Calculated properties

Q: What does PBEsol give for monoclinic Mg4Ba2Si3GeO14 [Pm, monoclinic]?
A: The direction-averaged hole mass mh (harmonic mean) is 4.151 m0.

Q: What does PBEsol give for tetragonal Bi2CdMgLi2 [P-4m2, tetragonal]?
A: The polycrystalline shear modulus in the Voigt-Reuss-Hill approximation is 19.78 GPa, the aggregate Young's modulus Y (VRH) is 49.99 GPa, the elastic stiffness c11 is 64.33 GPa, the elastic stiffness c12 is 17.16 GPa, the elastic stiffness c13 is 24.75 GPa and the elastic stiffness c33 is 55.55 GPa.

Q: What does PBEsol give for triclinic Ag3Te6BrCl2 [P1, triclinic] (3 GPa)?
A: The calculated density is 6.818 g/cm3, the average nearest-neighbor distance is 2.738 Å, the min. Cl–1NN distance is 2.804 Å, the longest Cl–neighbour distance in the first coordination sphere is 2.929 Å and the ΔV/V is -10.99 %.

Task: estimate the r2SCAN result for orthorhombic Bi2FeCoO8 [Cmmm, orthorhombic] ((100) in-plane biaxial strain of +1.5%).
Answer: theoretical band-gap energy 0.00 eV

Task: estimate the PBEsol result for trigonal Cd3Mg3Se2Te4 [P3m1, trigonal].
Answer: bulk modulus 41 GPa

Q: What does SevenNet-0 (machine-learned potential) give for monoclinic Zr2La2O7 [P21, monoclinic]?
A: The E_form is -3.46 eV/atom.
In the lab, Zr2La2O7 (Fd-3m) shows a formation enthalpy of -4102 kJ/mol (powder, 298 K, high-temperature oxide melt drop solution calorimetry).

Task: estimate the HSE06 result for cubic Fe3CaO4 [Pm-3m, cubic] (parallel spins).
Answer: largest on-site spin moment 3.533 Bohr magnetons

Task: estimate the PBEsol result for famatinite Cu3SbS4 [I-42m].
Answer: near-Fermi-level density of states (DOS, window half-width ≈ 0.2 eV) 0.252 states/eV per atom

Task: estimate the r²SCAN+rVV10 result for monoclinic CaO4 [P2/m, monoclinic].
Answer: theoretical band-gap energy 0.00 eV

Q: What does r2SCAN give for La4RhAg3 [Pmm2] (-2.25% biaxial strain in the (100) plane)?
A: The strain along the (100) plane normal is 3.133 %.

Task: estimate the HSE06 result for NbMn2Fe [P4/mmm].
Answer: total magnetic moment per atom 1.92 Bohr magnetons per atom

Task: estimate the SCAN result for thiospinel Cr2CuS4 (initial structure: Fd-3m).
Answer: theoretical band-gap energy 0.00 eV
In the lab, it shows a band gap of 0 eV (spinel, metallic, no gap).

Q: What does r²SCAN+D3(BJ) give for C28H20N2O2S2 [P21/c] (at 0.5 GPa)?
A: The c is 17.03 Å, the calculated density is 1.562 g/cm3, the average nearest-neighbor distance is 1.173 Å, the min. C–1NN distance is 1.079 Å, the longest C–neighbour distance in the first coordination sphere is 1.510 Å and the ΔV/V is -3.324 %.

Task: estimate the r2SCAN result for tetragonal Cu5Ta3 [P4/mmm, tetragonal] ((001) in-plane biaxial strain of +2.4%) (remark: doubtful).
Answer: strain-induced change in total energy 7.576 meV per atom

Q: What does r²SCAN+D3(BJ) give for monoclinic TiHfS3Se [Pm, monoclinic]?
A: The atomic volume is 21.4 Å³/atom.

Q: What does PBEsol give for orthorhombic Ni2Ru3Mo [Amm2, orthorhombic] (+2% strain applied along the [100] axis)?
A: The atomic volume is 12.9 Å³/atom.

Task: estimate the HSE06 result for Cu2CdSnSe3Te [Amm2] (remark: doubtful: it includes the strain energy of another functional's geometry).
Answer: energy relative to the Cm ordering 6.718 meV per atom

Q: What does r2SCAN give for tetragonal PtCo8 [I4/mmm, tetragonal]?
A: The atomic volume is 11.4 Å³/atom.

Task: estimate the SCAN result for orthorhombic FeMgLiO3 [Imm2, orthorhombic] (-0.75% strain applied along the [001] axis).
Answer: largest on-site spin moment 4.050 Bohr magnetons

Task: estimate the GW (G₀W₀@r²SCAN) result for orthorhombic HCdOF [Pmn21, orthorhombic].
Answer: theoretical lowest direct bandgap 4.376 eV

Q: What does LDA give for trigonal In2SrBaP2 [P-3m1, trigonal]?
A: The atomic volume is 27.7 Å³/atom.

Q: What does PBEsol give for cubic TiKCs2F6 [Fm-3m, cubic] ((111) in-plane biaxial strain of -1.5%)?
A: The total magnetic moment per atom is 0.10 Bohr magnetons per atom.

Task: estimate the HSE06 result for trigonal Re2Ti2S3Te5 [P3m1, trigonal] (remark: doubtful: it includes the strain energy of another functional's geometry).
Answer: E_form -0.41 eV/atom

Q: What does MACE-MPA-0 (machine-learned potential) give for orthorhombic HgCd3SeS3 [Imm2, orthorhombic]?
A: The E_form is -0.52 eV/atom.